Task: estimate the r2SCAN result for PtCoFe (Imm2, No. 44).
Answer: net magnetization 1.80 μ_B/atom

Q: What does r2SCAN give for CuHf₂As (P2₁/m, No. 11)?
A: The 11 component of the elastic stiffness tensor in Voigt notation is 280 GPa, the 12 component of the elastic stiffness tensor in Voigt notation is 98.3 GPa, the 13 component of the elastic stiffness tensor in Voigt notation is 95.1 GPa, the 22 component of the elastic stiffness tensor in Voigt notation is 263 GPa, the 23 component of the elastic stiffness tensor in Voigt notation is 115 GPa and the 33 component of the elastic stiffness tensor in Voigt notation is 227 GPa.

Task: estimate the HSE06 result for UHTe₂ (R3m, No. 160).
Answer: calculated band gap 0.86 eV

Q: What does r2SCAN give for PtCa₃ (Pnma, No. 62)?
A: The volume is 30.3 Å^3/atom.

Q: What does r2SCAN give for Ni₁₀GeB₃ (Fm3̄m, No. 225)?
A: The CIELAB lightness is 79, the CIELAB a* is 0.00, the color parameter b* is 8 and the CIELAB chroma C* is 8.

Task: estimate the r2SCAN+U result for MnPrGeO₅ (P1̄, No. 2).
Answer: average net Bader charge per Pr atom 2.29 e, average net Bader charge per Mn atom 1.87 e, average net Bader charge per Ge atom 2.42 e and average net Bader charge per O atom -1.32 e

Task: estimate the r2SCAN+rVV10 result for Cs2CeCl6 (P-3m1).
Answer: chlorine electric field gradient (V_zz) 3.51 ×10²¹ V/m², asymmetry parameter η of the Cl EFG tensor 0.38, magnitude of the Cl quadrupole coupling constant 6.92 MHz and highest NQR transition frequency for Cl 3.55 MHz

Task: estimate the r2SCAN result for Ir₂Zr₂Ge (C2/c, No. 15).
Answer: average net Bader charge per Zr atom 1.69 e, average net Bader charge per Ir atom -1.48 e and average net Bader charge per Ge atom -0.44 e

Q: What does r2SCAN give for Ru₂ZrSc (Fm3̄m, No. 225)?
A: The avg. Bader vol. (Sc) is 9.9 Å3, the avg. Bader vol. (Zr) is 13.2 Å3 and the avg. Bader vol. (Ru) is 22.0 Å3.

Task: estimate the r2SCAN result for NbErBa₂O₆ (Fm3̄m, No. 225).
Answer: volume 14.9 Å^3/atom

Q: What does r2SCAN give for Cr₅MgS₈ (I4̄m2, No. 119)?
A: The 11 component of the elastic stiffness tensor in Voigt notation is 150 GPa, the 12 component of the elastic stiffness tensor in Voigt notation is 68.5 GPa, the 13 component of the elastic stiffness tensor in Voigt notation is 71.1 GPa, the 33 component of the elastic stiffness tensor in Voigt notation is 88.2 GPa, the 44 component of the elastic stiffness tensor in Voigt notation is 41.8 GPa and the 66 component of the elastic stiffness tensor in Voigt notation is 37.1 GPa.

Q: What does r2SCAN+U+rVV10 give for TiPbRbCl₆ (P1, No. 1)?
A: The VB effective density of states at 300 K is 4.8e+20 cm⁻³, the separation of the two highest valence bands in the VBM spin channel is 1.47 eV and the energy spacing ΔE between the α- and β-spin valence-band tops is 1.52 eV.

Task: estimate the r2SCAN+rVV10 result for Pd4SnSb12 (Im-3).
Answer: real permittivity ε′ at 633 nm -2.1 and imaginary part of the dielectric function at 633 nm 27

Task: estimate the HSE06 result for Ag₄CsCl₇ (Immm, No. 71).
Answer: largest unsigned sphere-projected magnetic moment among silver sites 0.18 Bohr magnetons and largest unsigned sphere-projected magnetic moment among chlorine sites 0.10 Bohr magnetons

Q: What does r2SCAN give for SnMoHf (I4mm, No. 107)?
A: The average net Bader charge per Hf atom is 1.20 e, the average net Bader charge per Mo atom is -0.67 e and the average net Bader charge per Sn atom is -0.53 e.

Q: What does HSE06 give for GaDyTl₂I₆ (R3, No. 146) (remark: 4f levels left out)?
A: The calculated band gap is 3.19 eV.

Q: What does r2SCAN give for FrTbO2 (P63/mmc)?
A: The enthalpy of formation is -2.79 eV per atom.

Task: estimate the r2SCAN result for OsHoB₄ (Pbam, No. 55).
Answer: volume 10.1 Å^3/atom

Q: What does r2SCAN+rVV10 give for Sr₂SnO₈H₈ (P2₁/c, No. 14)?
A: The calculated lowest direct bandgap is 4.63 eV and the calculated band gap in the presence of spin-orbit coupling is 4.55 eV.

Task: estimate the r2SCAN result for Zn₂Pt₃Sc (P3̄m1, No. 164).
Answer: intensity reflection coefficient at 450 nm 40 %, intensity reflection coefficient at 550 nm 54 %, intensity reflection coefficient at 633 nm 65 % and intensity reflection coefficient at 650 nm 67 %

In experiments on ZrCuCsS3 (Cmcm), the band gap is 1.42 eV (diffuse reflectance).
Q: What does r2SCAN give for ZrCuCsS₃ (Cmcm, No. 63)?
A: The calculated lowest direct bandgap is 0.87 eV.

Q: What does r2SCAN give for CuPd₄Sc (C2/m, No. 12)?
A: The Drude plasma energy ħΩ_p is 4.33 eV, the v_F,rms is 5.73 ×10⁵ m/s, the electrical resistivity times electron MFP is 16.4 ×10⁻¹⁶ Ω m², the minimum plasma energy ħω_p is 3.45 eV, the ω_p,max is 5.06 eV and the resistivity–mean free path product along the best axis is 12.5 ×10⁻¹⁶ Ω m².

Task: estimate the r2SCAN+rVV10 shifted to the HSE06 gap result for C₁₁H₁₀N₂O₂ (Cc, No. 9).
Answer: direct-transition absorption onset at α = 1 × 10⁴ cm⁻¹ 4.24 eV, calculated energy difference ΔE (absorption onset minus band gap) 0.06 eV, direct-transition absorption onset at α = 10 × 10⁴ cm⁻¹ 5.17 eV, 589 nm absorption coefficient due to k-conserving transitions 0.00 per μm and theoretical maximum power conversion efficiency of a 0.5 μm thick solar cell from direct absorption 0.0 %

Q: What does r2SCAN give for Zr₄YN₆ (Cmcm, No. 63)?
A: The avg. Bader vol. (Y) is 12.8 Å3, the avg. Bader vol. (Zr) is 11.0 Å3 and the avg. Bader vol. (N) is 13.9 Å3.